Calculated properties

We ran HSE06 on tetra-auricupride (AuCu) (+2% uniaxial strain along [110]) (remark: doubtful: it relaxed to a cell whose proportions differ from the given one's by over 8%) and found that its density of states within about 0.2 eV of the Fermi energy is 0.222 states/eV per atom, its average Fermi velocity is 11.57 10⁵ m/s, its ΔE vs. the undeformed cell is 2.484 meV/atom and its stress along the uniaxial loading direction (positive for tension) is 2.075 GPa.
When NbW3Ti2C3 (P3m1) is calculated with WC, the density of states within about 0.2 eV of the Fermi energy is 0.450 states/eV per atom.
When WRh₂Cu (Pmmm, #47) is calculated with r2SCAN+D3(BJ)-ATM, the density of states within about 0.2 eV of the Fermi energy is 0.489 states/eV per atom and the average Fermi velocity is 6.238 10⁵ m/s.
In the lab, unstrained MnNi3 (Pm-3m) shows an ordered moment of 3.5 μB (for Mn, roughly). When Cu3Au-type MnNi₃ (-2% uniaxial strain along [110]) is calculated with MVS, the density of states within about 0.2 eV of the Fermi energy is 0.709 states/eV per atom, the average Fermi velocity is 3.565 10⁵ m/s, the degree of spin polarisation around EF is -56.53 % and the maximum local spin moment is 3.551 Bohr magnetons.
We ran PBEsol on HfZrSe₃Te (P3m1, #156) and found that its density of states within about 0.2 eV of the Fermi energy is 0.199 states/eV per atom.
We ran BLYP on W₆SiAs (Pm-3, #200) (on the lattice of V6SiAs) and found that its density of states within about 0.2 eV of the Fermi energy is 0.454 states/eV per atom.
We ran r2SCAN+SOC on CoNi2Ga (P4/mmm) and found that its density of states within about 0.2 eV of the Fermi energy is 0.586 states/eV per atom, its maximum local spin moment is 1.777 Bohr magnetons and its largest single-atom μ_orb (magnitude) is 0.077 Bohr magnetons.
When rock salt InP (Fm-3m, #225) (-0.75% uniaxial strain along [111]) is calculated with HSE06, the density of states within about 0.2 eV of the Fermi energy is 0.441 states/eV per atom, the average Fermi velocity is 7.690 10⁵ m/s, the ΔE vs. the undeformed cell is 0.276 meV/atom and the stress along the uniaxial loading direction (positive for tension) is -0.654 GPa.